Calculated properties

[r2SCAN] Ti6AgBi [No. 38] (remark: metallic, and in good metals electrons carry most of the heat): B/G ratio = 2.74, compressional wave velocity = 4.78 km/s, shear sound velocity = 2.37 km/s, average elastic wave velocity vm = 2.66 km/s, θD = 302 K, amorphous limit of the lattice thermal conductivity = 0.77 W/mK
[r2SCAN] Ti6Co16Si7 [Fm-3m] (remark: metallic, and in good metals electrons carry most of the heat): B/G ratio = 1.64, compressional wave velocity = 7.22 km/s, shear sound velocity = 4.19 km/s, average elastic wave velocity vm = 4.65 km/s, θD = 610 K, amorphous limit of the lattice thermal conductivity = 1.7 W/mK
[r2SCAN] Sr5Si2N6 [No. 12]: B/G ratio = 2.38, compressional wave velocity = 5.48 km/s, shear sound velocity = 2.84 km/s, average elastic wave velocity vm = 3.18 km/s, θD = 372 K, amorphous limit of the lattice thermal conductivity = 0.96 W/mK
[r2SCAN+rVV10] Y4SeS5 [No. 71]: B/G ratio = 2.02, compressional wave velocity = 5.63 km/s, shear sound velocity = 3.08 km/s, average elastic wave velocity vm = 3.43 km/s, θD = 352 K, amorphous limit of the lattice thermal conductivity = 0.78 W/mK
[r2SCAN] GaAl3N4 [No. 6]: B/G ratio = 1.63, compressional wave velocity = 9.68 km/s, shear sound velocity = 5.62 km/s, average elastic wave velocity vm = 6.24 km/s, θD = 844 K, amorphous limit of the lattice thermal conductivity = 2.4 W/mK
[r2SCAN] CePdSn [No. 62] (remark: metallic, and in good metals electrons carry most of the heat): B/G ratio = 2.53, compressional wave velocity = 3.84 km/s, shear sound velocity = 1.96 km/s, average elastic wave velocity vm = 2.19 km/s, θD = 227 K, amorphous limit of the lattice thermal conductivity = 0.52 W/mK
[r2SCAN+U] K2CeMnO4 [No. 10]: B/G ratio = 2.12, compressional wave velocity = 5.50 km/s, shear sound velocity = 2.96 km/s, average elastic wave velocity vm = 3.30 km/s, θD = 394 K, amorphous limit of the lattice thermal conductivity = 1.0 W/mK
[r2SCAN+rVV10] Sn2TeSe3 [No. 31]: B/G ratio = 1.65, compressional wave velocity = 3.05 km/s, shear sound velocity = 1.77 km/s, average elastic wave velocity vm = 1.96 km/s, θD = 193 K, amorphous limit of the lattice thermal conductivity = 0.40 W/mK
[r2SCAN] NaSc3(H2PO3)6(HPO3)2 [No. 2]: B/G ratio = 1.67, compressional wave velocity = 4.85 km/s, shear sound velocity = 2.80 km/s, average elastic wave velocity vm = 3.11 km/s, θD = 410 K, amorphous limit of the lattice thermal conductivity = 1.1 W/mK
[r2SCAN] Ca3Al4Si6 [P-3m1] (remark: metallic, and in good metals electrons carry most of the heat): B/G ratio = 1.49, compressional wave velocity = 7.15 km/s, shear sound velocity = 4.26 km/s, average elastic wave velocity vm = 4.72 km/s, θD = 508 K, amorphous limit of the lattice thermal conductivity = 1.1 W/mK
[r2SCAN] Y2ScHfN4 [P2/m] (remark: metallic, and in good metals electrons carry most of the heat): B/G ratio = 1.33, compressional wave velocity = 7.49 km/s, shear sound velocity = 4.58 km/s, average elastic wave velocity vm = 5.06 km/s, θD = 643 K, amorphous limit of the lattice thermal conductivity = 1.7 W/mK
[r2SCAN] Sr3WN3 [P63/m] (remark: metallic, and in good metals electrons carry most of the heat): B/G ratio = 1.85, compressional wave velocity = 4.35 km/s, shear sound velocity = 2.44 km/s, average elastic wave velocity vm = 2.71 km/s, θD = 294 K, amorphous limit of the lattice thermal conductivity = 0.68 W/mK
[r2SCAN] Co5Pt [Cmmm] (remark: metallic, and in good metals electrons carry most of the heat): B/G ratio = 1.99, compressional wave velocity = 5.51 km/s, shear sound velocity = 3.02 km/s, average elastic wave velocity vm = 3.37 km/s, θD = 441 K, amorphous limit of the lattice thermal conductivity = 1.2 W/mK
[r2SCAN] η-carbide W6Co6C (remark: metallic, and in good metals electrons carry most of the heat): B/G ratio = 2.48, compressional wave velocity = 5.45 km/s, shear sound velocity = 2.79 km/s, average elastic wave velocity vm = 3.13 km/s, θD = 402 K, amorphous limit of the lattice thermal conductivity = 1.1 W/mK; vs experiment: Debye temperature 402 K (calorimetric, T^3 term of low-temperature specific heat)
[r2SCAN] CaPd3Si2 [Imma] (remark: metallic, and in good metals electrons carry most of the heat): B/G ratio = 2.31, compressional wave velocity = 5.46 km/s, shear sound velocity = 2.86 km/s, average elastic wave velocity vm = 3.20 km/s, θD = 373 K, amorphous limit of the lattice thermal conductivity = 0.95 W/mK
[r2SCAN] Ca2LaSbO6 [No. 7]: B/G ratio = 2.04, compressional wave velocity = 6.47 km/s, shear sound velocity = 3.52 km/s, average elastic wave velocity vm = 3.93 km/s, θD = 489 K, amorphous limit of the lattice thermal conductivity = 1.3 W/mK
[r2SCAN] YPt2Au [No. 123] (remark: metallic, and in good metals electrons carry most of the heat): B/G ratio = 3.07, compressional wave velocity = 3.88 km/s, shear sound velocity = 1.85 km/s, average elastic wave velocity vm = 2.08 km/s, θD = 237 K, amorphous limit of the lattice thermal conductivity = 0.62 W/mK
[r2SCAN] TaNiP2 [Pnma] (remark: metallic, and in good metals electrons carry most of the heat): B/G ratio = 1.77, compressional wave velocity = 6.09 km/s, shear sound velocity = 3.46 km/s, average elastic wave velocity vm = 3.84 km/s, θD = 479 K, amorphous limit of the lattice thermal conductivity = 1.3 W/mK
[r2SCAN+rVV10] MnAs2Te4 [C2/m]: B/G ratio = 2.05, compressional wave velocity = 2.84 km/s, shear sound velocity = 1.54 km/s, average elastic wave velocity vm = 1.72 km/s, θD = 168 K, amorphous limit of the lattice thermal conductivity = 0.35 W/mK
[r2SCAN] Sc6PTe5 [No. 12] (remark: metallic, and in good metals electrons carry most of the heat): B/G ratio = 1.73, compressional wave velocity = 4.62 km/s, shear sound velocity = 2.64 km/s, average elastic wave velocity vm = 2.94 km/s, θD = 301 K, amorphous limit of the lattice thermal conductivity = 0.65 W/mK
[r2SCAN] ScHf4S8 [No. 166] (remark: metallic, and in good metals electrons carry most of the heat): B/G ratio = 1.44, compressional wave velocity = 4.62 km/s, shear sound velocity = 2.78 km/s, average elastic wave velocity vm = 3.07 km/s, θD = 332 K, amorphous limit of the lattice thermal conductivity = 0.75 W/mK
[r2SCAN] Au7ZnAl2 [No. 139] (remark: metallic, and in good metals electrons carry most of the heat): B/G ratio = 5.88, compressional wave velocity = 3.33 km/s, shear sound velocity = 1.24 km/s, average elastic wave velocity vm = 1.41 km/s, θD = 161 K, amorphous limit of the lattice thermal conductivity = 0.48 W/mK
[r2SCAN] CaAgAu2Zn2 [No. 164] (remark: metallic, and in good metals electrons carry most of the heat): B/G ratio = 2.51, compressional wave velocity = 3.39 km/s, shear sound velocity = 1.73 km/s, average elastic wave velocity vm = 1.94 km/s, θD = 216 K, amorphous limit of the lattice thermal conductivity = 0.53 W/mK
[r2SCAN] stranskiite (CuZn2(AsO4)2): B/G ratio = 2.18, compressional wave velocity = 5.25 km/s, shear sound velocity = 2.80 km/s, average elastic wave velocity vm = 3.13 km/s, θD = 407 K, amorphous limit of the lattice thermal conductivity = 1.2 W/mK
[r2SCAN] CuGeAsSe [No. 160] (remark: metallic, and in good metals electrons carry most of the heat): B/G ratio = 2.22, compressional wave velocity = 4.51 km/s, shear sound velocity = 2.39 km/s, average elastic wave velocity vm = 2.67 km/s, θD = 285 K, amorphous limit of the lattice thermal conductivity = 0.66 W/mK
[r2SCAN] PtCrSnO6 [P42nm]: B/G ratio = 2.44, compressional wave velocity = 6.83 km/s, shear sound velocity = 3.52 km/s, average elastic wave velocity vm = 3.94 km/s, θD = 530 K, amorphous limit of the lattice thermal conductivity = 1.6 W/mK
[r2SCAN+rVV10] SrCaAu2Bi2 [No. 164] (remark: metallic, and in good metals electrons carry most of the heat): B/G ratio = 2.11, compressional wave velocity = 2.97 km/s, shear sound velocity = 1.60 km/s, average elastic wave velocity vm = 1.79 km/s, θD = 176 K, amorphous limit of the lattice thermal conductivity = 0.37 W/mK
[r2SCAN] La2AgZn16 [No. 160] (remark: metallic, and in good metals electrons carry most of the heat): B/G ratio = 1.74, compressional wave velocity = 4.51 km/s, shear sound velocity = 2.57 km/s, average elastic wave velocity vm = 2.86 km/s, θD = 334 K, amorphous limit of the lattice thermal conductivity = 0.83 W/mK
[r2SCAN] thortveitite-type cadmium pyroarsenate: B/G ratio = 2.94, compressional wave velocity = 5.34 km/s, shear sound velocity = 2.59 km/s, average elastic wave velocity vm = 2.91 km/s, θD = 361 K, amorphous limit of the lattice thermal conductivity = 1.0 W/mK
[r2SCAN] BaCr2S4 [No. 59]: B/G ratio = 2.04, compressional wave velocity = 5.16 km/s, shear sound velocity = 2.81 km/s, average elastic wave velocity vm = 3.13 km/s, θD = 329 K, amorphous limit of the lattice thermal conductivity = 0.75 W/mK
[r2SCAN+rVV10] Mg3ZnTe4 [No. 215]: B/G ratio = 2.75, compressional wave velocity = 3.83 km/s, shear sound velocity = 1.89 km/s, average elastic wave velocity vm = 2.13 km/s, θD = 199 K, amorphous limit of the lattice thermal conductivity = 0.42 W/mK
[r2SCAN] Ba2OsH6 [No. 225]: B/G ratio = 2.13, compressional wave velocity = 3.54 km/s, shear sound velocity = 1.90 km/s, average elastic wave velocity vm = 2.12 km/s, θD = 259 K, amorphous limit of the lattice thermal conductivity = 0.69 W/mK